DFT results

- MnSc2O2I4 (P-4m2): r2SCAN with spin-orbit coupling, self-consistent self-consistent anisotropy constant K in r2SCAN -0.49 MJ/m³, self-consistent anisotropy energy per magnetic atom in r2SCAN -0.695 meV
- KAuBr2 (No. 140): r2SCAN+rVV10 density 5.34 g/cm³, cohesive energy 2.94 eV/atom
- BiMgO2Br (No. 11): DFT-HSE06 calculated least direct gap 4.68 eV
- EuScF6 (Fm-3m): DFT-r2SCAN energy of formation -4.06 eV/atom
- K2TiSe3 (No. 36): DFT-PBE volume 31.1 Å³/atom
- PdOsCl6 (No. 146): DFT-r2SCAN energy of formation -0.62 eV/atom
- Nb4CoP (No. 124): DFT-r2SCAN shear modulus 109 GPa, Young's modulus 278 GPa
- Ruddlesden-Popper Sr3Fe2O6 (No. 139): r2SCAN linear response, Monte Carlo Néel temperature by linear response 426 K
- Ba9Ni (No. 160): DFT-r2SCAN calculated band gap 0.00 eV
- LiTl2IrF6 (P-3m1): DFT-r2SCAN volume 15.5 Å³/atom
- CoCl2 (Fm-3m): DFT-HSE06 calculated band gap 3.52 eV; vs measured: CoCl2 (R-3m): optical gap 3.35 eV (single crystal, charge-transfer absorption edge)
- KWF7 (No. 160): DFT-PBE density 3.18 g/cm³, cohesive energy 4.71 eV/atom
- K4CdP2 (No. 166): r2SCAN+rVV10 net moment 0.00 μB/atom
- sodium hexafluorochromate(III) (Na3CrF6) (No. 225): r2SCAN+U largest atomic moment 2.39 μB, magnetisation 0.27 T, lead of parallel spins over the best other order 0.0 meV per magnetic atom
- NaCa2Ir3O9 (Cmcm): DFT-r2SCAN energy of formation -1.68 eV/atom
- Cs2Ca3Ge8 (No. 148): mBJ calculated excess of the least direct gap over the band gap in mBJ 0.00 eV
- KRuI3 (No. 194): r2SCAN+rVV10 volume 34.5 Å³/atom
- Cs5InS4 (No. 82): r2SCAN+rVV10 volume 39.7 Å³/atom
- iron tetraboride (FeB4) (No. 58): DFT-PBE energy of formation -0.17 eV/atom
- VSi2O6 (No. 12): r2SCAN+rVV10 volume 12.1 Å³/atom
- V4OF6 (No. 123): a study of an altermagnet's splitting in HSE06 (with r2SCAN+U's k-mesh correction) (remark: from a coarse k-mesh) mean altermagnetic splitting in HSE06 0.425 eV
- cesium lithium sulfate (CsLiSO4) (No. 216): DFT-HSE06 calculated band gap 7.03 eV
- Au2InGaSe4 (No. 23): r2SCAN+rVV10 energy of formation -0.45 eV/atom
- manganese(III) arsenate (MnAsO4) (No. 15): DFT-r2SCAN net moment 0.67 μB/atom